Within LDA, ordered AgAl0.25Ga0.75Se2 [P1] is found to have a hole eff. mass (directional harmonic avg.) of 0.209 m0. a (11-20)-oriented F6 Ge1 Sr1 surface [R-3m] (10.7 Å film) was studied in PBEsol, where its E_vac − E_VBM equals 9.36 eV. Within LDA+U, the (110) surface of YNiF5 [C2/c] (10.1 Å film) (remark: not the ground state) is found to have a calculated electronic band gap of 3.18 eV. Ru-site Fe (FeRu) in Cu1 Nb1 Ru2 [P4/mmm] (1 in 16) was studied in PET-OMat-S (machine-learned potential), where its substitution energy equals 0.08 eV. a (010)-oriented Nb1 O8 Ti1 W2 surface [Cmm2] (10.3 Å film) was studied in r2SCAN, where its work function φ equals 4.05 eV. Within r2SCAN+rVV10, the (110) surface of ReGaSi [P4/nmm] (4.5 Å film) (remark: doubtful: it includes the strain energy of another functional's geometry) is found to have a γ_surf of 2.43 J/m². a (001)-oriented C1 Mn1 O3 surface [P2/c] (11.6 Å film) was studied in vdW-DF-C09 (remark: not the ground state), where its E_vac − E_VBM equals 5.28 eV. Within LDA, a (110)-oriented Ag1 Au4 Nb1 surface [P4/mmm] (8.1 Å film) (remark: doubtful: it includes the strain energy of another functional's geometry) is found to have a γ_surf of 1.78 J/m². A neutral P vacancy (site 2 of 2) in In2Ga2P3As [Amm2] (32-atom cell) was studied in r2SCAN (remark: doubtful: the moment doesn't fit the electron count, so bands are partly filled on this k-mesh), where its calculated maximum gap around the Fermi energy equals 0.334 eV and its calculated energy of the lowest unoccupied state relative to the highest occupied state equals 0.000 eV. a (110)-oriented Co1 Ga1 Mn1 surface [I4mm] (4.2 Å film) was studied in HSE06 (remark: doubtful: it includes the strain energy of another functional's geometry), where its γ_surf equals 1.33 J/m². Within HLE17, Cl1 Cr1 S1 [Pmmn] is found to have a highest spin moment of any atom of 3.318 Bohr magnetons. Within LDA, a (11-20)-oriented rock-salt SnTe surface (8.9 Å film) (remark: doubtful: it includes the strain energy of another functional's geometry) is found to have a γ_surf of 0.39 J/m². Within PET-OMat-S+D3(BJ) (machine-learned potential), Mg6 S1 Se1 Te4 [Cm] is found to have a formation energy of -0.98 eV/atom. Within HSE06, the (100) surface of Pd2ZnIn2 [P4/mbm] (3.4 Å film) (remark: doubtful: it includes the strain energy of another functional's geometry) is found to have a γ_surf of 1.20 J/m². Within PET-MAD-S 1.6+D3(BJ) (machine-learned potential), AlInSe5 [Cc] is found to have a volume of 26.4 Å³/atom. Cu2 S4 V1 [P-42m] was studied in rev-vdW-DF2, where its DOS within ~0.4 eV of EF equals 0.642 states/eV per atom. Within PBEsol, a neutral Ga-on-In antisite (GaIn) in Ga2 In1 Te4 [I-4] (35-atom cell) is found to have a DOS within ~0.4 eV of EF of 0.487 states/eV per atom. Within r2SCAN, a (10-10)-oriented Fe3 Si1 Zr2 surface [P6_3/mmc] (4.3 Å film) is found to have a DOS within ~0.2 eV of EF of 0.982 states/eV per atom, an electron spin polarization in an energy window around EF of -22.88 % and a highest spin moment of any atom of 2.753 Bohr magnetons. a (100)-oriented ordered Hg0.8Zn0.2Se0.4Te0.6 surface [Imm2] (6.6 Å film) was studied in PBEsol+D3, where its calculated minimum direct band gap equals 1.034 eV. A (100) film of YbCuSb2 (about 13 Å thick) was studied in HSE06, where its DOS within ~0.2 eV of EF equals 0.321 states/eV per atom. Within LDA, a neutral Sb vacancy (VSb) (site 3 of 3) in As3 Ga5 In1 Sb3 [Pmm2] (24-atom cell) (remark: doubtful) is found to have a total magnetic moment per cell of 0.002 Bohr magnetons and a highest spin moment of any atom of 0.000 Bohr magnetons. ordered Sn0.5Ge0.5S0.5Se0.5 [P2_1/m] was studied in MS2 (remark: doubtful: it includes the strain energy of another functional's geometry), where its formation energy equals -0.32 eV/atom. Ag3 Ca4 Rh1 [R-3m] was studied in HSEsol, where its DOS within ~0.2 eV of EF equals 0.348 states/eV per atom. a (100)-oriented Ca1 F1 Se2 Y1 surface [P4/nmm] (7.9 Å film) was studied in HSE06, where its E_vac − E_VBM equals 5.42 eV. Within PBEsol, Si-site Ir (IrSi) in spinel Mg2SiO4 (1 in 4) is found to have a total magnetic moment per cell of 1 Bohr magnetons and a highest spin moment of any atom of 0.468 Bohr magnetons. Within r2SCAN, Te substituting for Br (6-fold site) in RbLiBr2 [P4/nmm] (1 in 16) is found to have a length of lattice vector a of 5.084 Å, a c lattice constant of 9.741 Å and an atomic volume change ΔΩ/Ω0 of 1.688 %. Br3 In1 Mg1 [Pnma] was studied in HSE06, where its length of lattice vector a equals 9.777 Å, its lattice parameter b equals 3.971 Å, its c lattice constant equals 15.72 Å, its theoretical density equals 4.121 g/cm³, its mean nearest-neighbour distance equals 2.745 Å and its shortest nearest-neighbor distance equals 2.615 Å. Measurements on it find a = 9.44, b = 3.954, c = 15.374 Å (diffraction, on the paper's own axes). Within PBEsol, the (110) surface of In6P2As3Sb [P2/m] (6.9 Å film) is found to have a DOS within ~0.2 eV of EF of 0.337 states/eV per atom. Within HSE06, C-site B (BC) (next to 2 Si and 2 Ti) in C5 Si3 Ti2 [I-4m2] (1 in 25) is found to have a calculated maximum gap around the Fermi energy of 1.014 eV, a calculated energy of the lowest unoccupied state relative to the highest occupied state of 1.014 eV, a total magnetic moment per cell of 1 Bohr magnetons and a highest spin moment of any atom of 0.290 Bohr magnetons. Within PBEsol, CrFeCo2 [P4/mmm] (remark: doubtful) is found to have a DOS within ~0.4 eV of EF of 1.062 states/eV per atom, an electron spin polarization in an energy window around EF of -31.10 % and a highest spin moment of any atom of 1.831 Bohr magnetons. A Cr substitutional (CrB) (7-fold site) in α-B (1 in 48) was studied in r2SCAN, where its substitution energy equals 1.65 eV. Within HSE06+D3(BJ), As substituting for Te (site 2 of 3) in HfPt3Se5Te3 [P3m1] (1 in 9) (remark: doubtful: it includes the strain energy of another functional's geometry) is found to have a substitution energy of 0.64 eV.